| formula | symmetry | system | method | remark | result | experiment |
|---|---|---|---|---|---|---|
| LuCo2B6 | Immm | compare: mixture | PBEsol against the same mixture | - | formation energy with respect to competing phases (PBEsol) 50 meV per atom | - |
| CsVSe2 | P-1, No. 2 | - | r2SCAN+rVV10 | - | cell volume per atom 33 A^3/atom | - |
| SrMnCoGe2 | P4/nmm, No. 129 | - | DFT (r2SCAN) | - | magnetic moment 0.0 μB per atom | - |
| BaPt3Au2 | P6/mmm, No. 191 | - | DFT (r2SCAN) | - | cell volume per atom 20 A^3/atom | - |
| MgFeO2 | I4_1/a, No. 88 | start: HSE06 | G0W0@HSE06 | - | G0W0 quasiparticle band gap with an HSE06 starting point 3.12 eV; smallest direct QP gap between same-spin bands from one-shot GW on HSE06 3.25 eV; energy separation between spin-up and spin-down conduction band minima from one-shot GW on HSE06 0.00 eV; exchange splitting of the valence band maximum from G0W0 on top of HSE06 1.70 eV | - |
| Be2SiON2 | P6_3mc, No. 186 | - | DFT (r2SCAN) | - | crystallographic density Dx 3.15 g/cc; energy relative to competing phases 27 meV per atom; cohesive energy Ec 6.01 eV/atom | - |
| PoTe | Fm-3m, No. 225 | - | r2SCAN+rVV10 | - | cell volume per atom 34 A^3/atom | - |
| BaHfN2 | P4/nmm | gap: HSE06, wavelength: 450, thickness: 500 | r2SCAN with independent particles and HSE06's gap, where absorption reaches 1 per μm | by direct transitions alone, 0.04 eV above the indirect gap | absorption onset (α = 1 μm⁻¹) 2.33 eV | - |
| CaBiBr2 | P-3m1, No. 164 | - | r2SCAN+rVV10 | - | magnetic moment 0.0 μB per atom | - |
| CdTe | Cmcm | - | DFT (PBE) | - | ΔEf -0.3 eV/atom | CdTe (F-43m): formation enthalpy -92 kJ/mol (298 K) |
| BaFe2O4 | C2/c | - | DFT (r2SCAN) | - | ΔEf -2.1 eV/atom | - |
| K2PtF6 | P-3m1 | - | hybrid DFT (HSE06) | - | calculated lowest direct bandgap 4.98 eV; crystallographic density Dx 4.62 g/cc; energy relative to competing phases -209 meV per atom | - |
| HgCdAsBr | Pmma, No. 51 | - | r2SCAN+rVV10 | - | crystallographic density Dx 6.38 g/cc; energy relative to competing phases 27 meV per atom; cohesive energy Ec 2.07 eV/atom | - |
| CuZnTi2O6 | Pc, No. 7 | - | the learned potential PET-MAD, at its own relaxed structure and not DFT's | - | MLIP-relaxed volume 10.20 A^3/atom; E_f (MLIP energies, MLIP-relaxed geometries) -2.421 eV/atom; energy relative to competing phases from a machine-learning potential at its own optimized geometries 72 meV per atom | - |
| MnTcI6 | P-31m, No. 162 | double counting: following, kelvin: 600 | PBEsol+DMFT at 600 K, paramagnetic | - | Eg (DMFT, paramagnetic) 1.2 eV; maximum persistent local magnetic moment along one axis in the paramagnetic state (DMFT) 4.8 μ_B; largest DMFT instantaneous on-site magnetic moment (z component) 4.79 μ_B | - |
| Cd3Sb2 | P4_2/nmc, No. 137 | - | r2SCAN+rVV10 | - | cell volume per atom 30 A^3/atom | - |
| LiNbO3-type lithium osmate | - | - | DFT (r2SCAN) | - | crystallographic density Dx 8.33 g/cc; energy relative to competing phases -35 meV per atom; cohesive energy Ec 5.16 eV/atom | - |
| SrCuGe | P6_3/mmc, No. 194 | - | DFT (r2SCAN) | - | modulus of elasticity in shear 28 GPa; tensile modulus 72 GPa | - |
| CaFe2O4 | Cmcm | - | r2SCAN+U | - | crystallographic density Dx 4.78 g/cc; energy relative to competing phases 12 meV per atom | CaFe2O4 (Pnma): density 4.81 g/cm³ |
| Ni2TiSn | Fm-3m, No. 225 | - | DFT (PBE) | - | magnetic moment 0.0 μB per atom | - |
| NaZn4As3 | R-3m | - | r2SCAN+rVV10 | - | crystallographic density Dx 5.33 g/cc; energy relative to competing phases -16 meV per atom; cohesive energy Ec 2.47 eV/atom | - |
| Nb4O5 | P42/nmc | - | DFT (r2SCAN) | - | cell volume per atom 12 A^3/atom | volume 11.83 Å³/atom (diffraction) |
| strontium sulfate | Pmn2_1, No. 31 | - | r2SCAN+rVV10 | - | crystallographic density Dx 3.56 g/cc; energy relative to competing phases 50 meV per atom; cohesive energy Ec 5.17 eV/atom | SrSO4 (celestite, Pnma): density 3.971 g/cm³ |
| Zr6RhSb2 | P-62m, No. 189 | - | DFT (r2SCAN) | - | magnetic moment 0.0 μB per atom | - |
| cubic perovskite barium metasilicate | Pm-3m, No. 221 | - | DFT (r2SCAN) | - | cell volume per atom 11 A^3/atom | - |
| Cs2CrI4 | P-1 | - | r2SCAN+rVV10 | - | cell volume per atom 42 A^3/atom | - |
| cobalt dioxide | Pnnm, No. 58 | - | r2SCAN+U | - | largest atomic magnetic moment 0.36 μ_B; volume magnetization μ0M 0.47 T; abs((N_↑ − N_↓)/(N_↑ + N_↓)) at EF 100 %; energy change from FM to the most stable non-FM ordering 27.4 meV per magnetic atom | - |
| CdO | P63/mmc | - | r2SCAN+rVV10 | - | modulus of elasticity in shear 23.1 GPa; tensile modulus 65.2 GPa | - |
| KBiClF7 | C2/m, No. 12 | start: HSE06 | G0W0@HSE06 | - | smallest direct quasiparticle gap from G0W0 on top of HSE06 6.80 eV; G0W0 offset of the lowest direct gap above the band gap (HSE06 starting point) 0.00 eV | - |
| LiRhBi3 | I23, No. 197 | - | r2SCAN+D4 | - | ΔEf -0.2 eV/atom | - |
| Fr3AlCl6 | C2/c, No. 15 | - | r2SCAN+rVV10 | - | cell volume per atom 33 A^3/atom | - |
| bromine | Cmcm, No. 63 | - | r2SCAN+rVV10 | - | cell volume per atom 31 A^3/atom | Br (Cmce): volume 32.25 Å³/atom (80 K, diffraction) |